First-principles data

## WZ InP
DFT-PBEsol results
volume: 25 Å³ per atom
observed: InP (F-43m): volume = 25.41 Å³/atom (diffraction)

## antifluorite Mg2Si
DFT-PBEsol results
volume: 21 Å³ per atom
observed: volume = 21.22 Å³/atom (diffraction)

## YGaN2 (P3m1)
SevenNet-l3i5 (machine-learned potential) results
volume: 15 Å³ per atom

## delta-Al3Ni2, at 4 GPa
DFT-r2SCAN results
volume: 13 Å³ per atom

## Ga2AlN3 (I-4m2, no. 119), +0.5% biaxial strain in the (001) plane
PET-MAD-S 1.6 (machine-learned potential) results
volume: 11 Å³ per atom

## cubic GaAs, at 3 GPa
Tersoff (force field) results
volume: 22 Å³ per atom
observed: GaAs (F-43m) at ambient pressure: volume = 22.59 Å³/atom (diffraction)

## rock-salt CaO, at 10 GPa
DFT-PBEsol results
volume: 13 Å³ per atom
observed: CaO (Fm-3m) at ambient pressure: volume = 13.91 Å³/atom (diffraction)

## hcp Cd
MS2 results
volume: 21 Å³ per atom
observed: volume = 21.59 Å³/atom (diffraction)

## HfOs (Pm-3m)
DFT-r2SCAN results
volume: 17 Å³ per atom
observed: volume = 16.99 Å³/atom (diffraction)

## ZrHfC (R3m)
DFT-r2SCAN results
volume: 17 Å³ per atom

## β-CsCl
DFT-PBE results
volume: 44 Å³ per atom
observed: volume = 43.24 Å³/atom (diffraction)

## gamma-TiCu (P4/nmm), +2% biaxial strain in the (001) plane
DFT-PBE results
volume: 15 Å³ per atom
observed: unstrained TiCu (P4/nmm): volume = 14.22 Å³/atom (diffraction)

## ordered Mg0.5Zn0.5O (P3m1, no. 156), +0.75% biaxial strain in the (0001) plane
MACE-MPA-0 (machine-learned potential) results
volume: 12 Å³ per atom

## ZrTaC2 (P4/nmm, no. 129)
DFT-r2SCAN results
volume: 12 Å³ per atom

## AgBiTe2 (R-3m)
PET-OMAD-S (machine-learned potential) results
volume: 28 Å³ per atom
observed: AgBiTe2 (P-3m1): volume = 29.89 Å³/atom (diffraction)

## Cd2MgS3 (I-4m2, no. 119)
PBEsol+D3 results
volume: 23 Å³ per atom